Calculated properties

Calculations on TiCdCl6 [C2] with PBE+D3(BJ) (remark: without LO-TO splitting) yield a highest optical phonon frequency at Γ of 321 cm⁻¹.
Calculations on ordered GeS0.5Te0.5 (010) [Cm] (slab thickness = 8.0 Å) with PET-OMat-S (machine-learned potential) yield a specific surface energy of 0.21 J m-2.
Calculations on moncheite (PtTe2) with PET-MAD-S 1.6 (machine-learned potential) (remark: doubtful: it relaxed to a cell whose proportions differ from the given one's by over 8%) yield a volume per atom of 26.5 Å³/atom. When it is measured, the volume is 24.43 Å³/atom (diffraction).
Calculations on stephanite (Ag5SbS4) with r2SCAN yield an enthalpy of formation of -0.20 eV per atom.
Calculations on Mg2Cu3Si [P63/mmc] with PET-MAD-S 1.6 (machine-learned potential) yield a volume per atom of 14.0 Å³/atom.
Calculations on the Te_{Sb} defect (site 2 of 2) in Ga3P2Sb [P3m1] (Te doping level: 25%) with PBEsol yield a calculated gap between the highest occupied and lowest unoccupied levels of 0.000 eV.
Calculations on TiLaGe2 (001) [Cmcm] (slab thickness = 8.3 Å) with SevenNet-l3i5 (machine-learned potential) yield a specific surface energy of 1.02 J m-2.
With PBEsol, we obtain for the (001) surface of MgC2 [I4/mmm] (14.1 Å film) an ionisation energy of 6.62 eV.
With PBE, we obtain for the (010) surface of InAl2P3 [Imm2] (11.9 Å film) an ionisation energy of 5.53 eV.
With r2SCAN, we obtain for ordered RuP0.5Sb0.5 (100) [Pmn21] (slab thickness = 7.9 Å) a near-Fermi-level density of states (DOS, window half-width ≈ 0.2 eV) of 0.708 states/eV per atom.
With PBE, we obtain for AuZr2 (100) [I4/mmm] (slab thickness = 8.3 Å) a specific surface energy of 1.75 J m-2.
With r2SCAN, we obtain for Ag2Pt3 (001) [C2/m] (slab thickness = 13.5 Å) a near-Fermi-level density of states (DOS, window half-width ≈ 0.2 eV) of 0.757 states/eV per atom.
With vdW-DF-C09, we obtain for the C_{N} defect in Ge3N4 [I-43d] (C doping level: 6.25%) (remark: doubtful) a calculated widest band gap in the vicinity of the Fermi level of 0.677 eV.
Calculations on AlAs with HSEsol yield a calculated direct band gap of 2.536 eV. Measurements on it find a smallest direct gap of 3.13 eV.
Calculations on ordered In0.5Ga0.5Se [P-3m1] with PBE+D3(BJ) yield a unit-cell parameter a of 3.891 angstrom, a c-axis lattice parameter of 16.38 angstrom, a calculated density of 5.296 g/cm³, an average nearest-neighbour interatomic distance of 2.570 angstrom and an average interlayer spacing of 8.189 angstrom.
With r2SCAN, we obtain for RhCo3 [P-6m2] a near-Fermi-level density of states (DOS, window half-width ≈ 0.4 eV) of 0.826 states/eV per atom, a near-E_F spin polarization of -56.63 % and a largest on-site spin moment of 1.944 μB.